DFT results

formula  space group  system  experiment  method  remark  result
NaCl-type GaP  -  -  -  HSE06  -  density of states N(E) averaged over approximately E_F ± 0.2 eV 0.466 states/eV per atom; Fermi velocity averaged over the Fermi surface 8.663 10⁵ m/s
Heusler ZrPd₂Sn  -  -  -  r2SCAN  -  theoretical E_g 0.0 eV
Mo-W compound Mo₅W₃  No. 123  in the Ta₅W₃ lattice  -  LDA  -  density of states N(E) averaged over approximately E_F ± 0.2 eV 0.554 states/eV per atom
cobalt platinum fluoride (CoPtF₆)  No. 148  +0.8% equibiaxial strain in (101̄0)  -  PBEsol  -  net magnetic moment μ 0.4 μB per atom
vanadium carbide (VC₂)  No. 191  in the VB₂ lattice  -  AM05  -  net magnetic moment μ 0.0 μB per atom
2H-SnS₂  -  -0.8% equibiaxial strain in (101̄0)  -  HSE06+D3  -  atomic volume 23 Å^3/atom
Nb-Cr-Mo compound Nb₂CrMo₃  No. 166  -  -  r2SCAN  -  enthalpy of formation 0.1 eV per atom
Cs-Na-Au compound Cs₃NaAu₄  No. 221  -  -  B3PW91  -  theoretical E_g 2.0 eV
CdGeP₂  No. 115  in the ZnGeP₂ lattice  -  r2SCAN  -  ⟨d_NN⟩ 2.313 angstrom; mean distance between the cadmium site and the 4 closest atoms 2.411 angstrom
Sc₄AsSb₂Bi  No. 10  -3.6% equibiaxial strain in (001)  -  PET-OMAD-S (machine-learned potential)  -  strain energy 18.81 meV per atom; average in-plane stress (σ_xx + σ_yy)/2 (tensile > 0) -3.630 GPa
WC  Fm-3m  on the lattice of TiC  -  r2SCAN  -  ⟨d_NN⟩ 2.164 angstrom; mean distance between the tungsten site and the 6 closest atoms 2.164 angstrom
NaAuPbTe2  P2/c  -  -  PET-MAD-S 1.6 (machine-learned potential)  -  Voigt–Reuss–Hill shear modulus 9.36 GPa; isotropic Young's modulus in the Voigt–Reuss–Hill (VRH) scheme 25.05 GPa; VRH Poisson's ratio 0.338; polycrystalline longitudinal sound velocity 2.339 km s⁻¹; speed of sound (shear waves, polycrystal) 1.158 km s⁻¹; Θ_D (elastic) 121.3 K
Mn2AlPb  I4mm  -  -  OFR2  -  atomic volume 16 Å^3/atom
Sc-Zr compound Sc₃Zr  No. 221  -  -  PBEsol  -  ρ(300 K) 82 μΩ·cm
AgAlSe2  R-3m  -  AgAlSe2 (I-42d): band gap = 2.7 eV (powder, diffuse reflectance)  HSE03  -  theoretical E_g 1.6 eV
Lu-Ag-Sn compound Lu₂AgSn  No. 225  -  -  PBEsol  -  atomic volume 23 Å^3/atom
TlCuAgInCl₆  No. 146  -  -  r2SCAN  doubtful: the cell and its end members may not have kept one structure  mixing energy relative to TlCu₂InCl₆ and TlAg₂InCl₆ in the R3̄ structure 6.467 meV per atom
InAl3As2Sb2  Pm  -  -  r2SCAN  -  average distance between Al and its 4 nearest neighbours 2.577 angstrom
barium palladium oxide (BaPdO₃)  No. 12  -  -  PBEsol  -  Voigt–Reuss–Hill shear modulus 30.80 GPa; isotropic Young's modulus in the Voigt–Reuss–Hill (VRH) scheme 82.20 GPa; relative energy vs. the P63mc polymorph 0.75 meV per atom; VRH Poisson's ratio 0.335; polycrystalline longitudinal sound velocity 4.323 km s⁻¹
Sc-Hf-Zr compound ScHfZr₂  No. 65  -  -  PBEsol  -  VRH Poisson's ratio 0.305; polycrystalline longitudinal sound velocity 4.308 km s⁻¹; speed of sound (shear waves, polycrystal) 2.280 km s⁻¹; Θ_D (elastic) 270.3 K
Cs-Cd-Bi compound CsCdBi  No. 129  -  -  PET-MAD-S 1.6 (machine-learned potential)  -  enthalpy of formation -0.5 eV per atom
MgTaVO2F8  Cm  -  -  vdW-DF  -  atomic volume 15 Å^3/atom
CaSn2Se3  P-3m1  -  -  r2SCAN  -  electron effective mass m* 0.19 m₀
Nb-Ru-Co compound NbRuCo₂  No. 123  -  -  BEEF-vdW  -  enthalpy of formation -0.1 eV per atom
Ga₇P₄As₃  No. 160  -  -  PBEsol  doubtful  average electronic part of the relative permittivity 11.83; zero-frequency electronic refractive index (directional average) 3.439
beryllium mercury sulfide (BeHgS₂)  No. 8  +1.5% equibiaxial strain in (001)  -  PBEsol  doubtful  average electronic part of the relative permittivity 7.534; zero-frequency electronic refractive index (directional average) 2.745
Ba-Zn compound Ba₂Zn  No. 12  -  -  HISS  -  atomic volume 45 Å^3/atom
indium scandium oxide (InScO₃)  No. 194  -  -  PET-OMAD-S (machine-learned potential)  without LO-TO splitting  highest Γ-point phonon frequency 633 cm⁻¹
D03 Fe₃Ga  -  -  -  HSE06  -  wavenumber of the lowest-lying optical phonon at the Brillouin zone centre (negative if imaginary) 151.9 cm⁻¹
InAlBi2  Pmmn  -  -  HSE06  -  enthalpy of formation 0.1 eV per atom
Ta4CuGa  I422  -  -  MS2  doubtful: it includes the strain energy of another functional's geometry  enthalpy of formation -0.1 eV per atom
fluorite-type SrCl₂  -  -1.2% equibiaxial strain in (111)  unstrained SrCl2 (Fm-3m): band gap = 7.5 eV  TASK  -  theoretical lowest direct band-gap energy E_dir 7.832 eV